Calculated properties

LAK predicts that diplatinum silicide in P63/mmc, No. 194 has a volume of 15.5 A^3/atom. Experiment gives Pt2Si (I4/mmm) a volume of 15.49 Å³/atom (diffraction). LDA gives ZnPbSSe in P3m1, No. 156 (+1.5% uniaxial strain along [0001]) a volume of 23.3 A^3/atom. LDA gives SiGe3O8 in Immm, No. 71 (-1% biaxial strain in the (001) plane) a volume of 8.7 A^3/atom. PBE+D3(BJ) predicts that BiCuSCl2 in Cmcm, No. 63 has a volume of 21.3 A^3/atom. Experimentally, it has a volume of 21.81 Å³/atom (diffraction). PBEsol gives CuCo2 in I4/mcm, No. 140 a volume of 11.4 A^3/atom. rigid-ion Morse (force field) gives Sn3GeO8 in I-42m a volume of 11.2 A^3/atom. PBEsol+D3(BJ)-ATM gives CuAl in P-6m2, No. 187 a volume of 12.8 A^3/atom. In the lab, CuAl (C2/m) shows a volume of 14.03 Å³/atom (diffraction). LDA gives GaP in R-3m (at 4 GPa) a volume of 18.9 A^3/atom. Measurements on GaP (F-43m) at ambient pressure find a volume of 20.24 Å³/atom (diffraction). optB88-vdW gives TaSi2 in I4/mmm a volume of 15.1 A^3/atom. In the lab, TaSi2 (P6422) shows a volume of 14.47 Å³/atom (diffraction). LDA predicts that Sn2HfTiO6 in Fm-3m has a volume of 12.5 A^3/atom. r2SCAN gives BeF2 in P6222 a volume of 12.4 A^3/atom. In the lab, BeF2 (P6222) shows a volume of 12.43 Å³/atom (diffraction). PET-OMat-S (machine-learned potential) gives AgCsF3 in I4/mcm, No. 140 (-3.6% biaxial strain in the (100) plane) a volume of 18.3 A^3/atom. Experiment gives unstrained AgCsF3 (I4/mcm) a volume of 17.94 Å³/atom (diffraction). PET-OMat-S (machine-learned potential) gives rhombohedral praseodymium aluminate a volume of 11.0 A^3/atom. When it is measured, the volume is 10.78 Å³/atom (diffraction). r2SCAN gives AlGaIn2P4 in R3m, No. 160 (at 1 GPa) a volume of 22.7 A^3/atom. SevenNet-l3i5 (machine-learned potential) predicts that NbMoN2 in P-3m1 has a volume of 10.9 A^3/atom. PBEsol predicts that Ti2N2O in Cmc21, No. 36 (-3% biaxial strain in the (100) plane) has a volume of 15.7 A^3/atom. optB88-vdW gives SnCdCa2H8 in P4mm, No. 99 a volume of 13.1 A^3/atom. optB88-vdW predicts that double perovskite Cs2AgInBr6 in Fm-3m has a volume of 34.5 A^3/atom. PBEsol predicts that Ti3NbGe4Si4 in C2, No. 5 has a volume of 14.8 A^3/atom. r2SCAN predicts that Cu3Co3Sb2 in P-4m2, No. 115 (remark: doubtful) has a volume of 13.6 A^3/atom. PBE predicts that CuNiRu in I4mm, No. 107 (+1.5% uniaxial strain along [100]) has a volume of 12.4 A^3/atom. PBEsol gives MoZrN2 in P4/mmm, No. 123 a volume of 10.8 A^3/atom. SevenNet-0 (machine-learned potential) predicts that Ti2YLuO6 in P4/mmm, No. 123 has a volume of 11.7 A^3/atom. r2SCAN gives PbCs2Se3 in C2/m, No. 12 a volume of 42.3 A^3/atom. PET-OMat-S (machine-learned potential) gives HfZr2GeO8 in P-4m2 (at 5 GPa) a volume of 10.9 A^3/atom. PBEsol gives GaCuK2Cl6 in Fm-3m, No. 225 (at 3 GPa) a volume of 21.3 A^3/atom. PBE predicts that FeNi in Pm-3m, No. 221 has a volume of 11.6 A^3/atom. As measured, FeNi (P4/mmm) has a volume of 11.49 Å³/atom (diffraction). MACE-MPA-0 (machine-learned potential) predicts that NbRuBa2O6 in P4/mmm, No. 123 has a volume of 14.0 A^3/atom. PBE gives OsIrLi2O6 in R-3, No. 148 a volume of 10.1 A^3/atom. PBE+D3(BJ) predicts that HfTe2 in P-3m1 has a volume of 28.5 A^3/atom. MACE-MPA-0 (machine-learned potential) predicts that perovskite RbMnF3 in Pm-3m (remark: not the ground state) has a volume of 16.2 A^3/atom. GFN1-xTB (tight binding) predicts that MoSSe in P-3m1, No. 164 (remark: doubtful: it relaxed to a cell whose proportions differ from the given one's by over 8%) has a volume of 19.1 A^3/atom.